Calculated properties

Q: What does r2SCAN give for CdMg$_{4}$S$_{5}$ (space group I4/m, no. 87)?
A: The elastic shear modulus is 52 GPa and the E is 128 GPa.

Task: estimate the an estimate of Ce³⁺'s light (PBEsol ΔSCF and a learned potential's force constants, scaled to measurement) result for LaSCl (space group P4/nmm).
Answer: estimated E$_{em}$ (Ce³⁺, 5d→4f) 3.20 eV